Computed values

RhPtCu2 [No. 123] was studied in r2SCAN meta-GGA, where its lattice parameter a equals 3.846 Å and its c equals 3.550 Å.
A thin film exposing the (100) face of FePd2Cu (~8 Å thick ({110} of the parent tetragonal lattice), outermost Cu replaced by Zn) was studied in HISS, where its WF equals 4.3 eV.
A neutral Ga-on-Fe antisite in FeInGaO4 [Imma] (28-atom cell) was studied in DFT (PBEsol), where its density of electronic states g(E) within roughly 0.4 eV on either side of the Fermi level equals 0.330 states/eV per atom, its spin polarization ratio near the Fermi energy equals -88.59 %, its cell spin magnetic moment equals 11.68 μB and its max. atomic spin moment ms equals 3.433 μB.
ZrFe4Ge2 [No. 136] was studied in MACE-MPA-0 (machine-learned potential), where its elastic constant C11 equals 168.9 GPa, its elastic constant C12 equals 197.3 GPa, its elastic constant C13 equals 126.2 GPa, its elastic constant C33 equals 204.3 GPa, its elastic constant C44 equals 66.31 GPa and its max. Γ phonon freq. (computed cell) equals 264.7 cm^-1.
Substitutional As on the Se site (AsSe) (site 1 of 2) in Zn5SSe2Te2 [No. 8] (site fraction 1/6) was studied in HSE06 hybrid DFT, where its calculated largest gap near EF equals 1.853 eV and its calculated highest occupied to lowest unoccupied eigenvalue gap equals 0.000 eV.
Hf4Zr2MnZn5 [No. 8] was studied in SevenNet-0 (machine-learned potential), where its max. Γ phonon freq. (computed cell) equals 172.9 cm^-1 and its mixing energy relative to Zr6MnZn5 and Hf6MnZn5 in the Immm structure equals 0.165 meV/atom.
a (110)-oriented CdF2 surface [No. 136] (10.8-Å-thick slab) was studied in HSEsol+SOC, where its calculated smallest direct gap equals 4.373 eV. When bulk CdF2 (Fm-3m) is measured, the smallest direct gap is 8.4 eV.
a (010)-oriented laurionite-type SrHOI surface (10.5-Å-thick slab) was studied in r2SCAN meta-GGA, where its surface formation energy equals 0.5 J/m^2.
Within DFT (PBEsol), Cs2KMoBr3Cl3 [Fmm2] is found to have an E_f of -1.5 eV atom⁻¹.
a (001)-oriented CaMn4Ge6 surface [No. 121] (13.1-Å-thick slab) was studied in r2SCAN meta-GGA, where its magnetic moment equals 1.0 μB per atom.
Within TPSS, YAgTeSe [No. 10] is found to have a calculated E_gap of 0.6 eV.
Within MACE-MPA-0 (machine-learned potential), Cu2InSn [No. 26] is found to have a bulk elastic modulus of 70 GPa.
a (010)-oriented RbHg2InTe4 surface [No. 23] (13.2-Å-thick slab) was studied in HISS+SOC, where its E_vac − E_VBM equals 6.1 eV.
A neutral Mg-on-Ta antisite (site 2 of 2) in MgZrTa2O8 [P2] (24-atom cell) was studied in r2SCAN meta-GGA, where its avg. 1NN radial relaxation around the defect (+ outward, − inward) equals 0.086 Å and its displacement d_max of the most displaced host atom equals 0.158 Å.
Within DFT-LDA, substitutional Sn on the P site (SnP) (next to 1 B) in Ga2B3P5 [No. 44] (site fraction 1/15) is found to have a calculated highest occupied to lowest unoccupied eigenvalue gap of 0.000 eV.
Ag2ZnSiO4 [I-4] was studied in DFT (PBEsol) (remark: doubtful: the cell is unstable against strain in DFT), where its elastic constant C11 equals 120.9 GPa, its elastic constant C12 equals 148.7 GPa, its elastic constant C13 equals 106.3 GPa, its elastic constant C33 equals 128.1 GPa and its elastic constant C44 equals -24.70 GPa.